Calculations on KBiSe2 (R-3m) with DFT-PBEsol yield a lattice constant a of 4.241 Å and a lattice constant c of 22.936 Å. In the lab, it shows a = 4.264, c = 23.029 Å (298 K, synchrotron powder diffraction).
Calculations on corundum-type Co4Nb2O9 with B3LYP yield a lattice constant a of 5.216 Å and a lattice constant c of 14.263 Å. Measurements on Co4Nb2O9 (P-3c1) find a = 5.168, c = 14.127 Å (corundum-type trigonal, 300 K, X-ray powder diffraction).
With vdW-DF2, we obtain for rutile TiO2 (P42/mnm) a lattice constant a of 4.699 Å and a lattice constant c of 3.010 Å. When it is measured, a = 4.584, c = 2.953 Å (rutile).
Calculations on Bi4Ge3O12 (I-43d) with optB88-vdW yield a lattice constant a of 10.579 Å. Experiment gives Bi4Ge3O12 (I-43d) a = 10.52 Å.
With HSEsol, we obtain for russellite Bi2WO6 a lattice constant a of 5.416 Å, a lattice constant b of 16.453 Å and a lattice constant c of 5.440 Å. Measurements on it find a = 5.441, b = 16.44, c = 5.47 Å (298 K, powder XRD, on the paper's own axes).
Calculations on calcite-type FeCO3 with BLYP yield a lattice constant a of 4.763 Å and a lattice constant c of 15.744 Å. Experimentally, it has a = 4.691, c = 15.369 Å (rhombohedral siderite I (calcite type), powder, 300 K, hexagonal setting, synchrotron X-ray diffraction).
With DFT-r2SCAN, we obtain for CdI2-type TiCl2 a lattice constant a of 3.612 Å and a lattice constant c of 6.143 Å. When it is measured, a = 3.561, c = 5.875 Å.
With DFT-PBE, we obtain for orthorhombic CsPbBr3 a lattice constant a of 8.528 Å, a lattice constant b of 11.889 Å and a lattice constant c of 8.269 Å. When it is measured, a = 8.255, b = 11.759, c = 8.207 Å (diffraction, on the paper's own axes).
Calculations on rock-salt EuS with vdW-DF2 yield a lattice constant a of 6.018 Å. Experimentally, EuS (Fm-3m) has a = 5.968 Å.
Calculations on claudetite (As2O3) with DFT-r2SCAN yield a lattice constant a of 4.579 Å, a lattice constant b of 13.158 Å, a lattice constant c of 6.827 Å and a cell angle β of 127.62 degrees. Experimentally, it has a = 4.546, b = 13.001 Å (X-ray diffraction, on the paper's own axes).
With revPBE+D3, we obtain for HoRh (Pm-3m) a lattice constant a of 3.355 Å. When it is measured, a = 3.387 Å (CsCl type).
With vdW-DF-cx, we obtain for Na3WO4Cl (P4/nmm) a lattice constant a of 7.551 Å and a lattice constant c of 5.363 Å. Experiment gives it a = 7.518, c = 5.36 Å (293 K, diffraction).